1. K2ZnO2 [I4/mmm]: SevenNet-0 (machine-learned potential) elastic constant C44 8.62 GPa, Poisson's ratio (Hill average) 0.306, longitudinal speed of sound in a polycrystal 4.000 km/s, transverse speed of sound in a polycrystal 2.116 km/s, elastic Debye temperature 254.2 K
2. Cu2AuIn [P4/mmm]: MACE-MPA-0 (machine-learned potential) elastic constant C44 46.08 GPa, Poisson's ratio (Hill average) 0.372, longitudinal speed of sound in a polycrystal 3.636 km/s, transverse speed of sound in a polycrystal 1.642 km/s, elastic Debye temperature 219.4 K
3. hexagonal SrO [P6₃/mmc]: PET-OMAD-S (machine-learned potential) elastic constant C44 35.96 GPa, Poisson's ratio (Hill average) 0.264, longitudinal speed of sound in a polycrystal 5.403 km/s, transverse speed of sound in a polycrystal 3.059 km/s, elastic Debye temperature 397.5 K [experiment: SrO (Fm-3m): Poisson's ratio = 0.235 (isotropic average of measured elastic constants); SrO (rock salt, Fm-3m): longitudinal speed of sound = 5.674 km/s (single crystal, 300 K, Hill average from single-crystal constants, ultrasonic pulse), transverse speed of sound = 3.43 km/s (polycrystal), Debye temperature = 437.8 K (298 K, from elastic constants, Hill average of single-crystal elastic constants, ultrasonic pulse)]
4. tetragonal Nb₂Tl [I4/mmm]: SevenNet-0 (machine-learned potential) elastic constant C44 48.96 GPa, Poisson's ratio (Hill average) 0.385, longitudinal speed of sound in a polycrystal 3.707 km/s, transverse speed of sound in a polycrystal 1.605 km/s, elastic Debye temperature 197.9 K
5. rhombohedral AsCrF₆ [R-3]: PET-OMat-S (machine-learned potential) elastic constant C44 39.48 GPa, Poisson's ratio (Hill average) 0.143, longitudinal speed of sound in a polycrystal 4.417 km/s, transverse speed of sound in a polycrystal 2.850 km/s, elastic Debye temperature 380.9 K
6. tetragonal YAgOSe [P4/nmm]: MACE-MPA-0 (machine-learned potential) elastic constant C44 11.22 GPa, Poisson's ratio (Hill average) 0.332, longitudinal speed of sound in a polycrystal 3.834 km/s, transverse speed of sound in a polycrystal 1.922 km/s, elastic Debye temperature 241.0 K
7. ZrGe5N8 [R-3m]: PET-MAD-S 1.6+D3(BJ) (machine-learned potential) elastic constant C44 135.0 GPa, Poisson's ratio (Hill average) 0.232, longitudinal speed of sound in a polycrystal 8.090 km/s, transverse speed of sound in a polycrystal 4.778 km/s, elastic Debye temperature 720.3 K
8. tetragonal Ti₂WPd [P4/mmm]: EAM (force field) elastic constant C44 102.2 GPa, Poisson's ratio (Hill average) 0.355, longitudinal speed of sound in a polycrystal 5.285 km/s, transverse speed of sound in a polycrystal 2.505 km/s, elastic Debye temperature 327.9 K
9. tetragonal WCu₂Ni [P4/mmm]: HSE06 elastic constant C44 56.90 GPa
10. tetragonal Pd₈Ag [I4/mmm]: SevenNet-l3i5 (machine-learned potential) elastic constant C44 71.43 GPa, highest zone-centre vibration of the computed cell 166.2 cm⁻¹, Poisson's ratio (Hill average) 0.365, longitudinal speed of sound in a polycrystal 4.433 km/s, transverse speed of sound in a polycrystal 2.043 km/s, elastic Debye temperature 273.4 K
11. trigonal MgAu₂AgAl₂ [P-3m1]: SevenNet-l3i5 (machine-learned potential) elastic constant C44 10.85 GPa, Poisson's ratio (Hill average) 0.422, longitudinal speed of sound in a polycrystal 3.557 km/s, transverse speed of sound in a polycrystal 1.305 km/s, elastic Debye temperature 170.7 K
12. NbW4VC6 [P-6m2]: PET-OMat-S (machine-learned potential) elastic constant C44 187.0 GPa, Poisson's ratio (Hill average) 0.236, longitudinal speed of sound in a polycrystal 7.125 km/s, transverse speed of sound in a polycrystal 4.188 km/s, elastic Debye temperature 630.1 K
13. rhombohedral Li₂Cd₂PAs [R3m]: SevenNet-l3i5 (machine-learned potential) elastic constant C44 23.32 GPa, Poisson's ratio (Hill average) 0.290, longitudinal speed of sound in a polycrystal 4.220 km/s, transverse speed of sound in a polycrystal 2.296 km/s, elastic Debye temperature 279.4 K
14. rhombohedral NaRhSe₂ [R3m]: PET-OMat-S (machine-learned potential) elastic constant C44 12.81 GPa, Poisson's ratio (Hill average) 0.335, longitudinal speed of sound in a polycrystal 3.950 km/s, transverse speed of sound in a polycrystal 1.970 km/s, elastic Debye temperature 238.1 K
15. trigonal VInSbF₆ [P3]: rVV10 elastic constant C44 13.81 GPa, largest spin moment on one atom 2.282 μB, Poisson's ratio (Hill average) 0.297, longitudinal speed of sound in a polycrystal 2.900 km/s, transverse speed of sound in a polycrystal 1.557 km/s, elastic Debye temperature 203.1 K
16. tetragonal Ag₄CuSi [P4/mmm]: PET-OMat-S (machine-learned potential) elastic constant C44 20.11 GPa, Poisson's ratio (Hill average) 0.398, longitudinal speed of sound in a polycrystal 3.672 km/s, transverse speed of sound in a polycrystal 1.514 km/s, elastic Debye temperature 193.0 K
17. tetragonal Al₃P₂As [I-4m2]: PET-OMat-S (machine-learned potential) elastic constant C44 56.46 GPa, Poisson's ratio (Hill average) 0.260, Vickers hardness (empirical estimate) 6.652 GPa, longitudinal speed of sound in a polycrystal 6.997 km/s, transverse speed of sound in a polycrystal 3.984 km/s, elastic Debye temperature 472.5 K
18. tetragonal Au₃AgZn₂ [P4/mmm]: MACE-MPA-0 (machine-learned potential) elastic constant C44 43.02 GPa, Poisson's ratio (Hill average) 0.427
19. trigonal CsYBiH [P3m1]: PET-MAD-S 1.6 (machine-learned potential) elastic constant C44 8.66 GPa, Poisson's ratio (Hill average) 0.328, longitudinal speed of sound in a polycrystal 2.396 km/s, transverse speed of sound in a polycrystal 1.212 km/s, elastic Debye temperature 120.1 K
20. hexagonal Au₃Zn [P-6m2]: MACE-MPA-0 (machine-learned potential) elastic constant C44 28.48 GPa, Poisson's ratio (Hill average) 0.416, longitudinal speed of sound in a polycrystal 3.038 km/s, transverse speed of sound in a polycrystal 1.151 km/s, elastic Debye temperature 150.1 K
21. FeCuS [P4/nmm]: PBEsol elastic constant C44 5.50 GPa
22. Na3TaSSe3 [R3m]: PBEsol elastic constant C44 6.37 GPa, highest zone-centre vibration of the computed cell 419.4 cm⁻¹, Poisson's ratio (Hill average) 0.316, longitudinal speed of sound in a polycrystal 2.237 km/s, transverse speed of sound in a polycrystal 1.162 km/s, elastic Debye temperature 109.9 K
23. tetragonal LiCu₂BiS₄ [I-42m]: HSE06 elastic constant C44 30.17 GPa, highest zone-centre vibration of the computed cell 379.1 cm⁻¹, energy of mixing from Cu3BiS4 and Li3BiS4 in the I-42m structure -0.583 meV/atom, Poisson's ratio (Hill average) 0.313, longitudinal speed of sound in a polycrystal 4.137 km/s, transverse speed of sound in a polycrystal 2.159 km/s
24. Ga6NP4As [R3]: GFN1-xTB (tight binding) elastic constant C44 30.69 GPa, highest zone-centre vibration of the computed cell 365.2 cm⁻¹, Poisson's ratio (Hill average) 0.267, Vickers hardness (empirical estimate) 5.684 GPa, longitudinal speed of sound in a polycrystal 5.335 km/s, transverse speed of sound in a polycrystal 3.006 km/s